Computed values

Task: estimate the SevenNet-l3i5+D3(BJ) (machine-learned potential) result for CsRbBr2 in P4/mmm.
Answer: E<sub>form</sub> -1.97 eV per atom

Task: estimate the r2SCAN meta-GGA result for Zn<sub>6</sub>STe<sub>5</sub> in Cm (remark: doubtful: it includes the strain energy of another functional's geometry).
Answer: E<sub>form</sub> -0.60 eV per atom

Q: What does DFT-LDA give for Rb3NaLi4S4 in P-43m?
A: The E<sub>form</sub> is -1.14 eV per atom.

Task: estimate the GGA-PBEsol result for MoSiC<sub>2</sub> in P3m1 (remark: doubtful: it includes the strain energy of another functional's geometry).
Answer: E<sub>form</sub> 0.18 eV per atom

Task: estimate the GGA-PBE result for ordered PdGe<sub>0.25</sub>Si<sub>0.75</sub> in Pm.
Answer: E<sub>form</sub> -0.51 eV per atom

Q: What does optB88-vdW give for ZrTe2 in P-3m1 (remark: doubtful: it includes the strain energy of another functional's geometry)?
A: The E<sub>form</sub> is -0.90 eV per atom.
When ZrTe2 (P-3m1) is measured, the formation enthalpy is -294.1 kJ/mol (powder, 298.15 K, fluorine combustion calorimetry).

Task: estimate the r2SCAN meta-GGA result for fluorite-type strontium bromide.
Answer: E<sub>form</sub> -2.54 eV per atom
Experiment gives SrBr2 (P4/n) a formation enthalpy of -716 kJ/mol (298 K).

Q: What does GGA-PBEsol give for HfZr<sub>2</sub>VN<sub>4</sub> in C2/m?
A: The E<sub>form</sub> is -1.74 eV per atom.

Task: estimate the RPBE result for cubic strontium titanate (remark: doubtful: it includes the strain energy of another functional's geometry).
Answer: E<sub>form</sub> -3.06 eV per atom
As measured, SrTiO3 (Pm-3m) has a formation enthalpy of -398.9 kcal/mol.

Task: estimate the rSCAN result for ordered Ge<sub>1.5</sub>Sn<sub>1.5</sub>N<sub>4</sub> in P-6 (remark: doubtful: it includes the strain energy of another functional's geometry).
Answer: E<sub>form</sub> 0.06 eV per atom

Q: What does PBE+D3(BJ) give for Hf3Ti2Se6Te4 in P3m1?
A: The E<sub>form</sub> is -1.06 eV per atom.

Q: What does GGA-PBE give for YNbO4 in P21 (remark: doubtful: it includes the strain energy of another functional's geometry)?
A: The E<sub>form</sub> is -3.09 eV per atom.

Task: estimate the PBE+U result for MnTi2As2O10 in P21/c.
Answer: E<sub>form</sub> -2.48 eV per atom

Q: What does DFT-LDA give for PdPt<sub>2</sub>NiSi<sub>4</sub> in Pm (remark: doubtful: it includes the strain energy of another functional's geometry)?
A: The E<sub>form</sub> is -0.65 eV per atom.

Task: estimate the PET-MAD-S 1.6 (machine-learned potential) result for TiMo in R-3m (remark: doubtful: it relaxed to a cell whose proportions differ from the given one's by over 8%).
Answer: E<sub>form</sub> 0.18 eV per atom

Task: estimate the GGA-PBE result for nickel monosilicide in F-43m.
Answer: E<sub>form</sub> 0.23 eV per atom
In experiments on NiSi (Pnma), the formation enthalpy is -89.6 kJ/mol (298 K).

Task: estimate the GGA-PBE result for Ga<sub>2</sub>B<sub>2</sub>N<sub>3</sub>Sb in Amm2.
Answer: E<sub>form</sub> -0.01 eV per atom

Task: estimate the MACE-MPA-0 (machine-learned potential) result for Fe3Mn in Pm-3m.
Answer: E<sub>form</sub> 0.03 eV per atom

Task: estimate the PET-OMat-S (machine-learned potential) result for ordered Ta<sub>0.5</sub>Nb<sub>0.5</sub>Cl<sub>4</sub> in P422.
Answer: E<sub>form</sub> -1.46 eV per atom

Q: What does r2SCAN+rVV10 give for 1T-hafnium diselenide?
A: The E<sub>form</sub> is -1.56 eV per atom.

Q: What does r2SCAN+rVV10 give for Na2Cu2SeTe in P4mm?
A: The E<sub>form</sub> is -0.64 eV per atom.

Task: estimate the optB86b-vdW result for ordered Ge<sub>0.375</sub>Si<sub>0.625</sub> in Pm.
Answer: E<sub>form</sub> 0.01 eV per atom

Task: estimate the PBE+D3(BJ) result for rock-salt mercury sulfide in Fm-3m.
Answer: E<sub>form</sub> -0.13 eV per atom
In the lab, HgS (phase not stated) shows a formation enthalpy of -0.302 eV/atom (298 K).

Q: What does WC give for ordered Sn<sub>0.5</sub>Si<sub>0.5</sub>O<sub>2</sub> in Cmmm?
A: The E<sub>form</sub> is -2.11 eV per atom.